First-principles data

β-indium(II) selenide
functional: r2SCAN+D3(BJ)-ATM
electron effective mass m*: 0.12 m₀
experimental value: InSe (phase not stated): electron mass = 0.143 m_e

epsilon-hafnium(II) hydride (I4/mmm, No. 139), neutral missing H atom, supercell of 48 atoms
functional: r2SCAN
DOS within ~0.4 eV of EF: 0.192 states/eV per atom

CsCl-type caesium iodide (Pm-3m, No. 221)
functional: PBEsol
V/N: 46 Å³ per atom
experimental value: volume = 47.62 Å³/atom (diffraction)

Mg4P2Se (P4/mmm), Sb substituting for Se, 1 in 4
functional: r2SCAN
substitution energy: 3.2 eV

In2AlGaO6 (Cm)
functional: PBEsol
V/N: 12 Å³ per atom

NiTeSe (P3m1), Co substituting for Ni, 1 in 9
functional: LDA
remark: doubtful: it includes the strain energy of another functional's geometry
substitution energy: 0.0 eV

Ti2SiGe3 (P2/c, No. 13)
functional: PBE
DOS within ~0.4 eV of EF: 0.368 states/eV per atom

Ga3As2Sb (Cm, No. 8), neutral As on the Sb site, 30-atom cell, μi = μi(pure element)
functional: PBE
formation enthalpy: -0.4 eV

MgY (P-6m2), neutral Y vacancy (next to 3 Mg and 9 Y), 24-atom cell, Mg-rich
functional: MS2
remark: doubtful: it includes the strain energy of another functional's geometry
formation enthalpy: 1.2 eV

CdHgSSe (R3m), (11-20) surface, 8.5 Å film
functional: PBEsol
VBM depth below vacuum: 5.6 eV

GeSi5N8 (I-4, No. 82), neutral missing Si atom (site 2 of 2), supercell of 28 atoms
functional: r2SCAN+rVV10
total spin magnetic moment of the cell: 4 μ_B
maximum local spin moment: 0.494 μ_B

Si3Ge3N8 (Pm, No. 6), Sb replacing Ge (site 1 of 3), 1 of 6 replaced
functional: PBE+D3
remark: doubtful
total spin magnetic moment of the cell: 0.930 μ_B

NiPdSi2 (Pmn2_1, No. 31)
functional: PET-OMat-S (machine-learned potential)
E_f: -0.5 eV atom⁻¹

In4Te2SeS (Cm), sheet, 1 layer
functional: PBEsol+D3
remark: doubtful
E_vac − E_CBM: 4.3 eV

ZrTe5 (zirconium pentatelluride) (Cmcm, No. 63), two-dimensional structure, 2-layer slab
functional: r2SCAN+D3(BJ)
mean distance to the closest neighbouring atom: 2.887 Å
vertical distance between the top and bottom atoms: 12.83 Å
mean interlayer d-spacing: 7.417 Å

SnO (tin(II) oxide) (Pmn2_1, No. 31), two-dimensional structure, 2-layer slab
functional: PBE+D3(BJ)
calculated band gap: 2.0 eV
experimental value: SnO (P4/nmm): optical gap = 4.2 eV (nanostructure, 1 layer, electron energy-loss onset)

GeSiN2O (Cm), neutral N vacancy (next to 1 Ge and 2 Si), 30-atom cell, from the pure elements
functional: revTPSS
remark: doubtful: it includes the strain energy of another functional's geometry
formation enthalpy: 4.3 eV

Pt3SSe5 (Cm, No. 8), two-dimensional structure, 2-layer slab
functional: PBE+D3(BJ)
mean distance to the closest neighbouring atom: 2.479 Å
vertical distance between the top and bottom atoms: 7.713 Å
mean interlayer d-spacing: 4.971 Å

GaScO3 (R32, No. 155)
functional: PBEsol
V/N: 11 Å³ per atom

Sb3GaSe4Te2 (Cm, No. 8)
functional: rev-vdW-DF2
DOS within ~0.2 eV of EF: 0.080 states/eV per atom

MgSnN2 (magnesium tin nitride) (P3m1, No. 156), (11-20) surface plane, 3.5 Å thin film
functional: HSE03
calculated band gap: 2.1 eV
experimental value: bulk MgSnN2 (alloy, Fm-3m): band gap = 2.3 eV

Sn2Si3C2Ge3(11-20) surface (R3m, No. 160), 7.5 Å thin film
functional: r2SCAN
VBM depth below vacuum: 4.5 eV

FePd (R-3m), (11-20) surface, 5.4 Å film
functional: LDA
workfunction: 4.6 eV

Ca3P2O8 (R-3m)
functional: PBE
V/N: 12 Å³ per atom
experimental value: volume = 11.42 Å³/atom (diffraction)